{"formula": "Sc2In2AlN5", "sg": "C2/m", "case": "(100)-oriented surface, 4.6 Å thick film", "xc": "DFT-PBEsol", "workfunction [eV]": 5.0}
{"formula": "WMo2S6", "sg": "Cm", "case": "ultrathin sheet, 2L", "xc": "DFT-HSE06", "remark": "doubtful", "valence band maximum below the vacuum level [eV]": 5.8}
{"formula": "2H-NbSe2", "xc": "r²SCAN+D3(BJ)", "volume per atom [Å³/atom]": 22, "measured": "volume 21.44 Å³/atom (diffraction)"}
{"formula": "HfZrS4", "sg": "P-3m1", "case": "I on the S site (IS) (site 3 of 4), 1 out of 24", "xc": "DFT-HSE06", "calculated gap between the highest occupied and lowest unoccupied levels [eV]": 0.000}
{"formula": "SnPtS4", "sg": "P2/m", "case": "ultrathin sheet, 2L", "xc": "DFT-PBE", "calculated smallest direct gap [eV]": 1.392}
{"formula": "Pb6S5Se", "sg": "P-3m1", "case": "(10-10)-oriented surface, 3.7 Å thick film", "xc": "HSE06@PBE", "electron affinity [eV]": 3.4}
{"formula": "YSc3B8", "sg": "P6/mmm", "case": "neutral B vacancy (VB) (site 2 of 2), supercell size: 24 atoms, reference: pure elements", "xc": "DFT-PBEsol", "formation energy E_f [eV]": 2.8}
{"formula": "MnP-type IrSi", "sg": "Pnma", "case": "(100) surface, 8.3 Å film", "xc": "DFT-PBEsol", "specific surface energy [J m⁻²]": 2.8}
{"formula": "NaCaHSiO4", "sg": "P2_1", "xc": "MACE-MPA-0+D3(BJ) (machine-learned potential)", "volume per atom [Å³/atom]": 12, "measured": "volume 11.62 Å³/atom (diffraction)"}
{"formula": "In2GaAl2P2As3", "sg": "Pm", "xc": "DFT-PBEsol", "direction-averaged hole mass mh (harmonic mean) [m_e]": 0.152, "mixing energy relative to Ga3Al2P2As3 and In3Al2P2As3 in the Cm structure [meV atom⁻¹]": -0.088}
{"formula": "rocksalt PbTe", "xc": "DFT-PBEsol", "highest Γ-point phonon frequency of the simulation cell [cm^-1]": 80.61}
{"formula": "In5GaAlN7", "sg": "Cm", "case": "Si on the N site (SiN) (site 2 of 7), 1 out of 21", "xc": "DFT-PBE", "a [angstrom]": 6.013, "b lattice parameter [angstrom]": 3.472, "c [angstrom]": 20.34, "mean distance between the dopant and its 4 nearest neighbours [angstrom]": 2.478, "lattice volume change on a per-atom basis [%]": 2.952}